When NbCd3 [#221] is calculated with GGA-PBEsol, the volume is 18.9 Å³ per atom. When it is measured, the volume is 18.72 Å³/atom (diffraction).
When GeCr2SiTe6 [#146] is calculated with rVV10, the largest spin moment on one atom is 2.997 μB.
We ran r²SCAN on Cs2PtC2 [#164] and found that its volume is 29.4 Å³ per atom. Experiment gives it a volume of 28.71 Å³/atom (diffraction).
When ordered PtGe0.125Si0.875 [#8] ((010) in-plane biaxial strain of +1%, no out-of-plane cell relaxation) is calculated with LAK, the density of states within about 0.4 eV of the Fermi level is 0.249 states/eV per atom.
We ran GGA-PBEsol on Sc2PtPdBi2 [#160] and found that its density is 10.08 g/cm³, its mean distance to the nearest neighbour is 2.776 Å, its lattice constant a is 4.554 Å, its lattice constant c is 22.27 Å and its mean distance from the Sc site to its 4 nearest neighbours is 2.787 Å.
We ran LDA on CdHgSSe [#156] (under uniaxial strain of +0.75% in the [11-20] direction) and found that its energy relative to the unstrained cell is 0.171 meV/atom and its uniaxial stress, positive in tension is 0.298 GPa.
When Au2PbS3 [#9] (+1% axial strain along [010] at fixed cross-section) is calculated with GGA-PBE, the mean distance to the nearest neighbour is 2.381 Å, the shortest distance from Au to its first shell of neighbours is 2.296 Å and the longest distance from Au to its first shell of neighbours is 2.313 Å.
We ran r2SCAN+rVV10 on Sc2GeSiO7 [Cm] (+1.6% biaxial strain in the (001) plane, other dimensions held) and found that its energy relative to the unstrained cell is 6.367 meV/atom and its mean in-plane stress, positive in tension is 5.241 GPa.
We ran GGA-PBEsol on SnWO5 [I4mm] and found that its volume is 18.7 Å³ per atom.
We ran GGA-PBEsol on murashkoite (iron(III) phosphide) (biaxial ε_∥ = +1%, (010) plane) and found that its magnetic moment is 0.00 μB per atom.
When CoNiCu2 [#156] (biaxial ε_∥ = -1.6%, (0001) plane) is calculated with LDA, the magnetic moment is 0.42 μB per atom.
When Ag2Cu2Al [#160] (under uniaxial strain of +1.2% in the [0001] direction) is calculated with GGA-PBEsol (remark: doubtful), the mean transverse strain is -0.384 %.
When CoCu [#12] (ordered, space group C2/m) is calculated with EAM (force field), the bulk modulus is 137 GPa.
When HfSi4C5 [#156] is calculated with GGA-PBE, the electron effective mass is 0.95 electron masses.
We ran PET-OMat-S (machine-learned potential) on PtPdTe4 [#10] (remark: doubtful: it includes the strain energy of another functional's geometry) and found that its formation energy is -0.38 eV per atom.
We ran GGA-PBEsol on Au4AsF [#215] and found that its lowest optical phonon at the zone centre (negative if imaginary) is -28.32 cm⁻¹.
When CoF2 [P42/mnm] is calculated with LDA, the largest spin moment on one atom is 2.643 μB. Measurements on it find an ordered moment of 2.57 μB (rutile, powder, for Co, neutron diffraction).
We ran LDA on ZrTi4Nb3N8 [#160] (under an applied pressure of 20 GPa) and found that its density of states within about 0.4 eV of the Fermi level is 0.364 states/eV per atom.
When TbNi12ZnIn2 [#25] is calculated with GGA-PBE, the volume is 13.2 Å³ per atom.
We ran PET-OMat-S (machine-learned potential) on FeCoB [#38] (under uniaxial strain of -3% in the [100] direction) and found that its volume is 8.8 Å³ per atom.
When AgCuO4 [#74] (under uniaxial strain of +1% in the [010] direction) is calculated with GGA-PBE, the magnetic moment is 0.04 μB per atom.
We ran SevenNet-l3i5 (machine-learned potential) on BaPt2Se3 [P41212] and found that its elastic constant C44 is 8.87 GPa and its Poisson's ratio (Hill average) is 0.440.
We ran PW91 on nickel monotelluride [#194] (constrained to the CrTe lattice) and found that its magnetic moment is 0.00 μB per atom.
When Hg3Cd3STe5 [Pmmm] is calculated with r²SCAN, the longest distance from Cd to its first shell of neighbours is 3.131 Å.